Computed values

compound	symmetry	functional	remark	ΔHf [eV per atom]	measured
CuAgMo3Ti3	R3	HSE06	-	0.15	-
NaMg2AlS4	I-42m	PET-OMat-S (machine-learned potential)	-	-1.31	-
NiCu3La6	Amm2	PBEsol	-	-0.08	-
NbZrCGe	P-3m1	r2SCAN	-	-0.77	-
ordered BaRu2GeAs0.5P0.5	Amm2	r2SCAN	-	-0.73	-
AlB2-type TiB2	P6/mmm	PET-OMAD-S (machine-learned potential)	-	-1.13	formation enthalpy = -323.9 kJ/mol
ordered Hg0.8Cd0.2S	I-4m2	PBEsol	-	-0.26	-
Mg2Sc6BO	Fm-3m	PBEsol	-	-0.71	-
Zr2MgC	R3m	rSCAN	doubtful: it includes the strain energy of another functional's geometry	-0.57	-
CaScTiPt2	I-4m2	r2SCAN+SOC	-	-0.97	-
Sc3AlO6	R-3	PBEsol	-	-3.51	-
CuMgP	P6_3mc	r2SCAN	-	-0.46	-
Nb4Se7S	P3m1	r2SCAN+D3(BJ)	-	-0.99	-
AlGaSrTe4	P4/nbm	PET-OMat-S (machine-learned potential)	-	-0.80	-
Au5Cr	P4/mmm	PBEsol	not the ground state	0.10	-
ZnNi4La2Ge3	P-4m2	AM05	doubtful: it includes the strain energy of another functional's geometry	-0.60	-